Relaxed structures from a DFT study of Si on Se's site in As2Se3 (C2/m)

They can include metastable forms and reference structures, such as a clean host or a free molecule. Learned potentials proposed many of the starting structures, and made any amorphous part.

A periodic cell (As40Se59Si, charge -1, atomic moments summing to 0.6 μB), relaxed in r2SCAN+rVV10:
100
Lattice="-13.6814 0 -0.0324 -6.0329 9.333 -9.487 -6.0329 -9.333 -9.487" pbc="T T T"
Se -13.862 0.017 -18.582
As -16.154 0.008 -17.627
Se -11.77 -1.861 -16.225
Se -18.695 0 -16.232
Se -11.762 1.884 -16.247
Se -15.452 -1.863 -15.778
Se -15.459 1.864 -15.778
Si -22.377 -0.007 -15.595
As -10.845 -3.748 -14.865
As -17.692 -1.888 -14.878
As -17.691 1.892 -14.866
As -10.859 3.762 -14.885
As -10.972 0.015 -14.695
As -21.19 -1.693 -14.148
As -21.216 1.685 -14.139
As -14.097 -3.768 -13.579
As -14.127 -0.018 -13.621
As -14.089 3.749 -13.588
Se -9.528 -1.896 -12.799
Se -9.541 1.899 -12.765
Se -9.39 -5.647 -12.683
Se -16.355 -0.01 -12.652
Se -9.381 5.665 -12.665
Se -16.328 -3.803 -12.619
Se -20.075 -0.002 -12.631
Se -16.323 3.79 -12.647
Se -13.059 -5.601 -12.223
Se -13.116 -1.883 -12.232
Se -13.124 1.867 -12.228
Se -13.065 5.596 -12.229
Se -19.891 -3.889 -12.108
Se -19.886 3.876 -12.133
As -8.633 0.005 -11.007
As -8.479 -3.754 -10.89
As -8.466 3.751 -10.905
As -8.7 -7.477 -10.789
As -15.521 -5.629 -10.778
As -15.554 -1.875 -10.821
As -15.555 1.867 -10.83
As -15.532 5.619 -10.777
As -8.696 7.461 -10.799
Se -17.907 -1.903 -9.877
Se -11.011 0.001 -9.897
Se -17.919 1.883 -9.886
Se -11.014 -7.453 -9.832
Se -17.837 -5.703 -9.795
Se -11.038 -3.71 -9.808
Se -11.036 3.716 -9.815
Se -17.858 5.673 -9.816
Se -11.008 7.45 -9.838
Se -7.766 -1.835 -9.305
Se -7.763 1.833 -9.315
Se -7.824 -5.556 -9.158
Se -14.692 -3.708 -9.168
Se -14.697 0.004 -9.193
Se -14.707 3.706 -9.177
Se -7.814 5.57 -9.163
Se -14.579 -7.475 -9.1
Se -14.595 7.457 -9.105
As -17.052 -3.708 -8.278
As -10.128 -1.861 -8.316
As -10.136 1.88 -8.324
As -17.081 3.716 -8.304
As -10.17 5.523 -8.253
As -10.18 -5.514 -8.245
As -17.015 0.01 -8.19
As -16.855 -7.543 -8.055
As -16.875 7.529 -8.037
Se -12.649 -5.576 -6.763
Se -5.83 -3.707 -6.795
Se -12.595 -1.836 -6.835
Se -5.828 0.004 -6.782
Se -12.596 1.839 -6.842
Se -5.833 3.723 -6.779
Se -12.644 5.577 -6.783
Se -16.274 -1.855 -6.403
Se -16.278 1.85 -6.4
Se -16.255 -5.546 -6.321
Se -9.394 -3.722 -6.336
Se -9.341 0.003 -6.284
Se -9.393 3.724 -6.341
Se -16.253 5.545 -6.341
As -11.581 0.006 -5.451
As -11.635 3.701 -5.457
As -11.632 -3.691 -5.445
As -4.819 -1.859 -5.43
As -4.815 1.873 -5.422
As -8.054 -1.857 -4.115
As -14.827 0 -4.089
As -8.051 1.844 -4.111
As -14.73 -3.699 -4.033
As -14.733 3.701 -4.029
Se -10.257 -1.838 -3.119
Se -3.41 0.007 -3.134
Se -10.25 1.848 -3.12
Se -7.013 -0.007 -2.75
Se -13.82 -1.774 -2.706
Se -13.825 1.776 -2.707
As -9.437 -0.014 -1.255
Se -11.747 0.003 -0.212
